Q: What does revPBE give for Cs2NaSbCl6 double perovskite (space group Fm-3m)?
A: The theoretical band gap E_g is 3.1 eV.

Task: estimate the PBEsol+D3(BJ) result for SnSi7C8 (space group P3m1) (+4.5% shear strain between [0001] and [1-100]).
Answer: theoretical band gap E_g 0.6 eV

Q: What does HSE06@PBE give for 4H-CSi (-0.5% biaxial strain in the (0001) plane)?
A: The theoretical band gap E_g is 3.2 eV.
As measured, unstrained CSi (4H, P63mc) has a band gap of 3.26 eV (below 5 K).

Q: What does HSE06@PBE give for AsLiMg (space group F-43m) (+1.5% uniaxial strain along [001])?
A: The theoretical band gap E_g is 2.0 eV.

Task: estimate the GW (G0W0 from PBE) result for HfO8Ti3 (space group C2/m) (+3.6% shear strain between [001] and [010]).
Answer: theoretical band gap E_g 3.3 eV

Task: estimate the revPBE result for corundum-type In2O3.
Answer: theoretical band gap E_g 0.7 eV
When In2O3 (R-3c) is measured, the optical gap is 3.7 eV (corundum (α)).

Task: estimate the HSE06@PBE result for CdI2-type HfSe2 (-1.5% biaxial strain in the (0001) plane, other dimensions held).
Answer: theoretical band gap E_g 0.8 eV
In experiments on unstrained HfSe2 (1T octahedral layered, P-3m1), the band gap is 1.13 eV.

Task: estimate the DFT-PBE result for Al2PAs (space group R3m) (+2.4% shear strain between [0001] and [1-100]).
Answer: theoretical band gap E_g 1.3 eV

Task: estimate the GLLB-SC result for GeN8Si5 (space group Pm) (+1.5% biaxial strain in the (010) plane).
Answer: theoretical band gap E_g 6.0 eV

Task: estimate the WC result for rutile O2V (-2.4% biaxial strain in the (001) plane).
Answer: theoretical band gap E_g 0.0 eV
In experiments on unstrained O2V (phase not stated), the optical gap is 0.6 eV (semiconducting low-temperature phase, approximate, gradual absorption edge, optical absorption).

Task: estimate the RPBE result for Co3ZnN (space group Pm-3m) (spins alternating (111) planes).
Answer: theoretical band gap E_g 0.0 eV

Task: estimate the DFT-PBEsol result for InSb (+1% uniaxial strain along [001], other dimensions held).
Answer: theoretical band gap E_g 0.0 eV
In the lab, unstrained InSb (ZnS type, F-43m) shows a band gap of 0.17 eV (298 K).

Task: estimate the DFT (LDA) result for BiLa2O6Ti (space group Fm-3m).
Answer: theoretical band gap E_g 0.0 eV

Q: What does TPSS give for PbSSe2Sn2 (space group P-3m1) (-3.6% biaxial strain in the (11-20) plane, other dimensions held)?
A: The theoretical band gap E_g is 0.0 eV.

Q: What does DFT-r2SCAN give for MgO6Sr2Te (space group P4/mmm)?
A: The theoretical band gap E_g is 0.0 eV.

Q: What does DFT-PBEsol give for Ge2HfN4 (space group P21/m)?
A: The theoretical band gap E_g is 1.8 eV.

Task: estimate the DFT-PBEsol result for Na2Li2OSe (space group R3m) (at 12 GPa).
Answer: theoretical band gap E_g 2.2 eV

Task: estimate the DFT-PBEsol result for NiPdSn2 (space group P21/m).
Answer: theoretical band gap E_g 0.0 eV

Q: What does DFT-PBE give for orthorhombic TiNiSi (space group Pnma) (+3% uniaxial strain along [010])?
A: The theoretical band gap E_g is 0.0 eV.

Q: What does DFT-PBE give for a two-dimensional (2D) nanosheet of Hf2S2Se4Zr (+2% biaxial strain in its plane)?
A: The theoretical band gap E_g is 0.9 eV.

Q: What does DFT (LDA) give for Zr4N4SO (space group Cm) (on the lattice of Ti4N4SO) (remark: doubtful: a control may not isolate what it is meant to, or may not be quite as described)?
A: The theoretical band gap E_g is 2.0 eV.

Task: estimate the PBE0 result for zinc-blende CdS (space group F-43m) (at 2 GPa).
Answer: theoretical band gap E_g 2.7 eV
Experimentally, CdS (sphalerite, F-43m) at ambient pressure has a band gap of 2.42 eV (298 K).

Task: estimate the DFT-PBE result for La2SO6 (space group C2/c) (+1.6% biaxial strain in the (010) plane).
Answer: theoretical band gap E_g 4.7 eV
Experiment gives unstrained La2SO6 (monoclinic, C2/c) a band gap of 5.3 eV.

Q: What does DFT-HSE06 give for BrCs (space group Fm-3m) (on the lattice of RbBr)?
A: The theoretical band gap E_g is 5.9 eV.
Experiment gives unstrained BrCs (Pm-3m) a band gap of 7.5 eV (mean value).